Simulation summary

Cd₃ZnTeSe₃ (R3m, no. 160) | hybrid DFT (HSE06) | E_form: -0.71 eV per atom
ZnPbSe₂ (C2/m, no. 12) | DFT-PBEsol | E_form: -0.41 eV per atom
AuPt₃ (Cmmm, no. 65) | WC (remark: doubtful: it includes the strain energy of another functional's geometry) | E_form: 0.05 eV per atom
FeOsSrSe₆ (P3̄1m, no. 162) | DFT (r2SCAN) (remark: not the ground state; doubtful: it includes the strain energy of another functional's geometry) | E_form: -0.47 eV per atom
NiFe₃Zr₂ (R3̄m, no. 166) | BEEF-vdW (remark: not the ground state; doubtful) | E_form: -0.27 eV per atom
FePdP (P4/nmm) | PET-OMat-S (machine-learned potential) | E_form: -0.55 eV per atom
CoSc₄ (I4/m, no. 87) | PET-OMat-S (machine-learned potential) | E_form: -0.14 eV per atom
MoHf₄ (R3̄m, no. 166) | vdW-DF-cx (remark: doubtful: it includes the strain energy of another functional's geometry) | E_form: 0.02 eV per atom
MnNi2Al5 (I4/mmm) | MACE-MPA-0 (machine-learned potential) | E_form: -0.41 eV per atom
YHg2Ga2 (I4/mmm) | DFT-PBEsol | E_form: -0.32 eV per atom
Ir₃Pd₃Ta₂Mg₄ (P4/mmm, no. 123) | r2SCAN+rVV10 | E_form: -0.51 eV per atom
Zr3Co8In (P3m1), spins ferromagnetic | hybrid DFT (HSE06) (remark: doubtful: it includes the strain energy of another functional's geometry) | E_form: -0.23 eV per atom
Sn₂Cd₂STe₃ (P4mm, no. 99) | DFT (r2SCAN) | E_form: -0.34 eV per atom
Ni₃IrGe₂Si₂ (Amm2, no. 38) | rMS-RPBEl (remark: doubtful: it includes the strain energy of another functional's geometry) | E_form: -0.34 eV per atom
SnSe (P6₃mc, no. 186) | MACE-MPA-0 (machine-learned potential) (remark: doubtful) | E_form: -0.31 eV per atom; vs experiment: SnSe (SOL-B): formation enthalpy = -22.6 kcal/mol (298 K)
Co₃Mo (Pmmn, no. 59) | DFT (LDA) (remark: doubtful: it includes the strain energy of another functional's geometry) | E_form: -0.13 eV per atom; vs experiment: Co3Mo (P63/mmc): formation enthalpy = -21.2 kJ/mol (298 K, solid-electrolyte emf data)
Hf₄S₄Se₃Te (P3m1, no. 156) | rev-vdW-DF2 | E_form: -1.46 eV per atom
SbAlBP₃ (Imm2, no. 44) | rSCAN (remark: doubtful: it includes the strain energy of another functional's geometry) | E_form: -0.02 eV per atom
CuPt (Cmmm, no. 65) | PET-OMat-S (machine-learned potential) | E_form: -0.12 eV per atom
Pb₅CdS₂Se₄ (P1, no. 1) | PET-MAD-S 1.6 (machine-learned potential) | E_form: -0.68 eV per atom
ZnCa₃ (Cmcm, no. 63) | BEEF-vdW (remark: doubtful: it includes the strain energy of another functional's geometry) | E_form: -0.14 eV per atom
Rh₃Pt₃Ti₂ (R3̄m, no. 166) | PET-OMat-S (machine-learned potential) | E_form: -0.79 eV per atom
AlYSc₂N₄ (Cmm2, no. 35) | PET-OMat-S (machine-learned potential) | E_form: -1.59 eV per atom
Li3BiSe4 (I-42m) | DFT (r2SCAN) | E_form: -0.82 eV per atom